First-principles data

AM05 run on In4BAs5 (R3m) (remark: doubtful: it includes the strain energy of another functional's geometry) finished: formation energy from the elements = 0.0 eV per atom
optB86b-vdW run on CuAsS (P-3m1) finished: formation energy from the elements = -0.2 eV per atom [lab value: CuAsS (Pnma): formation enthalpy = -64.11 kJ/mol (298 K, EMF with Cu+ solid electrolyte)]
PET-OMat-S (machine-learned potential) run on hexagonal MnCoGe (P63/mmc), +1.6% biaxial strain in the (10-10) plane finished: volume = 13 Å³/atom
optPBE-vdW run on K2TlPBr6 (R-3) finished: formation energy from the elements = -1.2 eV per atom
r²SCAN run on Mn (Fm-3m) finished: unit cell dimension a = 3.472 Å, mass density = 8.720 g cm⁻³, avg. NN distance rNN = 2.455 Å, mean Mn–neighbor distance (12 nearest neighbors) = 2.455 Å [lab value: Mn (I-43m): density = 7.3 g/cm³ (near STP)]
BEEF-vdW run on Li2CdIn (F-43m) finished: volume = 20 Å³/atom
GGA-PBEsol run on TiNb4AlC2 (P-6m2) finished: formation energy from the elements = -0.5 eV per atom
HSE run on Ba3AsBr3 (Pm-3m) finished: calculated direct gap Eg,dir = 1.603 eV
r²SCAN run on NaLiCdO2 (P3m1), biaxial ε∥ = -3%, (11-20) plane (remark: without LO-TO splitting) finished: ω_max(Γ) = 516 cm^-1
HSE run on AlGaN2 (R3m), +1.6% equibiaxial strain in (0001), other strain components zero finished: calculated direct gap Eg,dir = 3.706 eV
r²SCAN run on Sr2Mg3O5 (Immm), +0.8% uniaxial strain along [001] finished: unit cell dimension a = 3.377 Å, unit-cell parameter b = 4.097 Å, cell parameter along the c axis = 18.72 Å, mass density = 4.207 g cm⁻³, avg. NN distance rNN = 2.148 Å, minimum first-shell coordination distance d_min of Sr = 2.635 Å
GGA-PBEsol run on Ca4AuZn (P4/mmm) finished: bulk modulus = 30 GPa
GGA-PBEsol run on Ca2CdWO6 (I4/m), at 6 gigapascals finished: lowest optical phonon frequency at Γ (imaginary shown as negative) = -181.4 cm^-1, average electronic part of the relative permittivity = 4.941, directionally averaged long-wavelength refractive index = 2.223, optical birefringence (extraordinary minus ordinary) = 0.003
GGA-PBEsol run on BaScCuSe3 (Cmcm) finished: direction-averaged hole mass mh (harmonic mean) = 0.379 m₀, shear modulus (VRH average) = 32.55 GPa, Young's modulus (Voigt–Reuss–Hill average) = 81.89 GPa, Poisson's ratio from the Hill-averaged bulk and shear moduli = 0.258, polycrystalline P-wave velocity = 4.154 km/s
r²SCAN run on RbLuTe2 (R-3m) (remark: without LO-TO splitting) finished: ω_max(Γ) = 144 cm^-1
r²SCAN run on L12 MnNi3 (Pm-3m), -1% uniaxial strain along [110] finished: lowest optical phonon frequency at Γ (imaginary shown as negative) = 215.7 cm^-1
SevenNet-l3i5+D3(BJ) (machine-learned potential) run on Zn3Se2Te (Imm2), +3% equibiaxial strain in (001), other strain components zero finished: energy relative to the unstrained structure = 15.97 meV atom⁻¹, mean in-plane normal stress in the tension-positive convention = 3.265 GPa
MS-PBEl run on Mg2TeSe (P4/nmm), 2:2 superlattice finished: volume = 24 Å³/atom
GGA-PBEsol run on LaZnGe (P6/mmm) finished: DOS near EF (about ±0.2 eV) = 0.664 states/eV per atom, shear modulus (VRH average) = 33.54 GPa, Young's modulus (Voigt–Reuss–Hill average) = 86.39 GPa, elastic constant C11 = 121.7 GPa, elastic constant C12 = 50.16 GPa, elastic constant C13 = 51.46 GPa
r²SCAN run on Al4GeAs2Se (I-42m) finished: formation energy from the elements = -0.5 eV per atom
GGA-PBEsol run on cubic perovskite calcium zirconate (remark: without LO-TO splitting) finished: ω_max(Γ) = 612 cm^-1
LAK run on NaLi2Se9 (Imm2) finished: DOS near EF (about ±0.4 eV) = 0.275 states/eV per atom
r2SCAN+rVV10 run on FePt2Ni (Cmmm) finished: volume = 13 Å³/atom
GGA-PBEsol run on GaNbO4 (gallium niobate) (I-4), uniaxial [110] strain of +2% finished: calculated VBM–CBM gap = 5.1 eV